According to DFT-PBEsol, Y5B (R-3m) has a modulus of rigidity (Hill average) of 13.16 GPa, a Hill Young's modulus E_H of 35.82 GPa, an elastic constant C11 of 59.23 GPa, an elastic constant C12 of 47.50 GPa, an elastic constant C13 of 22.56 GPa and an elastic constant C33 of 82.22 GPa.

According to DFT-PBEsol, Cs₂H₂FBr₃ (Fmm2) (in the Cs₂H₂FCl₃ lattice) (remark: without LO-TO splitting) has a highest phonon wavenumber at q = 0 (without LO–TO splitting) of 2755 1/cm.

According to DFT-PBEsol, NaLi₂AgSr₂S₄ (Cm) has a hole effective mass (harmonic mean over directions) of 0.658 m_0, a modulus of rigidity (Hill average) of 26.13 GPa, a Hill Young's modulus E_H of 66.38 GPa, a maximum zone-centre phonon frequency ω_max of the modelled cell of 339.2 1/cm, an enthalpy of mixing ΔH_mix from the Cm end members NaLi₃Sr₂S₄ and NaAg₃Sr₂S₄ of -2.043 meV per atom and a ν_VRH of 0.270.

According to PET-OMat-S (machine-learned potential), NbAg₃Au (Cm) has a heat of formation of 0.2 eV per atom.

At the DFT-PBEsol level, PbZn3S4 (P-43m) shows a heat of formation of -0.6 eV per atom.

At the DFT-r2SCAN level, ZrPdZnIn (Imm2) shows a lattice parameter a of 4.642 Å, a b of 4.643 Å, a cell length c of 6.592 Å, a D_calc of 8.833 g/cc, an average distance from each atom to its closest neighbor of 2.846 Å and a mean bond length at the Pd site for 8-fold coordination of 2.847 Å.

According to DFT-PBEsol, FeAsO₄ (I4₁md) has a heat of formation of -1.3 eV per atom. Experimentally, FeAsO4 (P21/c) has a formation enthalpy of -899 kJ/mol (298.15 K, calorimetry).

According to SCAN, Mg₆Ir₂Au (P3̄m1) has a density of states N(E) averaged over approximately E_F ± 0.2 eV of 0.381 states/eV per atom.

According to DFT-r2SCAN, MgHfN₂ (I4₁/amd) (+3.6% [100] uniaxial strain) has a cell length c of 9.023 Å, a D_calc of 8.508 g/cc, an average distance from each atom to its closest neighbor of 2.175 Å, a distance from hafnium to the closest atom in its first coordination shell of 2.165 Å, a longest center-to-vertex distance in the Hf coordination polyhedron of 2.283 Å and a mean lateral strain ε_lat of -0.871 %.

At the PBE0@PBE level, CaCAs₂ (R3̄m) shows a computed direct band gap of 1.964 eV.

At the MACE-MPA-0 (machine-learned potential) level, orthorhombic PtSi (Pnma) (+1% uniaxial strain along [001]) shows a mean atomic volume of 15 Å3/atom. Measurements on unstrained PtSi (Pnma) find a volume of 14.95 Å³/atom (diffraction).

At the OFR2 level, C15 Laves phase BaPd2 (Fd-3m) shows a heat of formation of -0.6 eV per atom.

At the rSCAN level, ScAlN2 (P3m1) (remark: doubtful) shows an average electron effective mass of 0.80 m_0.

At the DFT (LDA) level, rucklidgeite (PbBi₂Te₄) shows a computed direct band gap of 0.314 eV.

At the DFT-HSE06 level, Cd₂PbS₂Se (P1) shows a D_calc of 6.418 g/cc, an average distance from each atom to its closest neighbor of 2.620 Å, a lattice parameter a of 4.081 Å, a b of 7.291 Å, a cell length c of 10.68 Å and an average Pb-site bond length (2 nearest neighbors) of 2.895 Å.

According to DFT-HSE06, ordered HgS₀.₂Se₀.₈ (I4̄) (in the Cd₅SSe₄ lattice) has a computed bandgap of 0.0 eV.

At the DFT-PBEsol level, Sr₂HfPtO₆ (C2/m) ((001) plane strained biaxially by +3%) (remark: without LO-TO splitting) shows a highest phonon wavenumber at q = 0 (without LO–TO splitting) of 773 1/cm.

At the PET-OMAD-S (machine-learned potential) level, MoCuPt (I4mm) shows a modulus of rigidity (Hill average) of 96.47 GPa, a Hill Young's modulus E_H of 252.8 GPa, an elastic constant C11 of 367.3 GPa, an elastic constant C12 of 140.1 GPa, an elastic constant C13 of 179.2 GPa and an elastic constant C33 of 276.6 GPa.

At the DFT-HSE06 level, Ir₂Ag (I4/mmm) shows a heat of formation of 0.3 eV per atom.

According to DFT-PBEsol, RbK₂Ag₃Sb₂ (R3̄m) (remark: doubtful) has a hole effective mass (harmonic mean over directions) of 0.485 m_0.

At the DFT-r2SCAN level, RbCd2BO3Br2 (R32) (on the lattice of RbZn2BO3Br2) shows a lowest ω_opt(Γ) (< 0 if imaginary) of -73.49 1/cm, a ⟨ε_∞⟩ of 2.716, a n_avg (long-wavelength limit, mean over directions) of 1.648 and a refractive index difference n_e − n_o of 0.064.

At the DFT-HSE06 level, In3GaP3As (Pm) (at 4 GPa) shows a lowest ω_opt(Γ) (< 0 if imaginary) of 55.56 1/cm.

At the DFT-HSE06 level, WGaS₄ (C2/m) shows a computed bandgap of 0.5 eV.

According to DFT-r2SCAN, In3As2N (Cmc21) has a heat of formation of -0.2 eV per atom.